compound, symmetry, case, measured, functional, remark, top zone-centre optical mode [cm⁻¹]
AlPS3Se, No. 1, -, -, DFT (PBEsol), without LO-TO splitting, 533
LaLuO3, R-3, -, -, DFT (r2SCAN), without LO-TO splitting, 571
CdTe4Zn3, No. 6, on the lattice of MgZn3Te4, -, DFT (r2SCAN), without LO-TO splitting, 185
AsGa2InSb2, No. 156, -1.5% biaxial strain in the (10-10) plane, -, hybrid DFT (HSE06), without LO-TO splitting, 231
Sc2ZnC, P63/mmc, -, -, DFT (PBEsol), without LO-TO splitting, 495
CdHg3O4, No. 6, -, -, r²SCAN+D3(BJ), without LO-TO splitting, 586
CoSi2Zr2, No. 12, -, -, hybrid DFT (HSE06), without LO-TO splitting, 424
Hf2S, No. 194, "+2.4% uniaxial strain along [11-20], other dimensions held", -, SevenNet-l3i5 (machine-learned potential), without LO-TO splitting, 315
Rb2CsKAg4S4, C2/m, -, -, HISS, without LO-TO splitting, 278
BaGe6Pt2Sr, No. 38, -0.5% uniaxial strain along [001], -, DFT (r2SCAN), without LO-TO splitting, 232
Ca5Se4Te, No. 87, -3% biaxial strain in the (001) plane, -, DFT (PBEsol), without LO-TO splitting, 244
NiAu4Li, P4/mmm, -, -, SevenNet-l3i5 (machine-learned potential), without LO-TO splitting, 451
Ba2O4Sn, No. 70, -, -, hybrid DFT (HSE06), without LO-TO splitting, 675
GeS4Sr2, No. 11, -, -, DFT (PBEsol), without LO-TO splitting, 407
Au3SSe3Ta, No. 160, -, -, DFT (r2SCAN), without LO-TO splitting, 365
CSiSn2, No. 156, -, -, DFT (PBEsol), without LO-TO splitting, 783
PtSnSeS2, C2/m, "-2.25% biaxial strain in the (010) plane, other dimensions held", -, rVV10, without LO-TO splitting, 355
Sr4PBiO, I4mm, -, -, DFT (r2SCAN), without LO-TO splitting, 320
Nb2Ti6VZn3, No. 65, -, -, DFT (r2SCAN), without LO-TO splitting, 260
Pb5S2Se3, No. 160, -, -, DFT (r2SCAN), without LO-TO splitting, 252
alpha-P4S5, -, -, -, PET-OMAD-S+D3(BJ) (machine-learned potential), without LO-TO splitting, 636
CrIr3, No. 221, -, -, PET-OMat-S (machine-learned potential), without LO-TO splitting, 177
Cd3Hg2Se5, No. 160, +0.5% biaxial strain in the (10-10) plane, -, PET-OMat-S (machine-learned potential), without LO-TO splitting, 176
3R-S2Ta, -, +1% biaxial strain in the (0001) plane, "unstrained S2Ta (2H, P63/mmc): highest zone-centre phonon 400 cm⁻¹ (Raman spectroscopy)", HSE06+D3(BJ), without LO-TO splitting, 421
Ge3PtSr, No. 107, +3.6% uniaxial strain along [001], -, DFT (r2SCAN), without LO-TO splitting, 215
FrRbTiCl6, F-43m, on the lattice of FrCsTiCl6, -, PET-MAD-S 1.6 (machine-learned potential), without LO-TO splitting, 321
C3Si3Sn2, No. 6, on the lattice of Ge2Si3C3, -, PET-OMat-S (machine-learned potential), without LO-TO splitting, 984
Rb4SSe, No. 123, -0.5% biaxial strain in the (001) plane, -, GAM, without LO-TO splitting, 152
Ca2Ag3Ga, Cm, -, -, DFT (PBEsol), without LO-TO splitting, 194
S4Te2Zr3, No. 164, at 6 GPa, -, rVV10, without LO-TO splitting, 340
CdHgSTe, No. 160, -2.4% biaxial strain in the (10-10) plane, -, DFT (PBEsol), without LO-TO splitting, 287
GeIn2N4Zn, No. 121, -, -, DFT (PBEsol), without LO-TO splitting, 678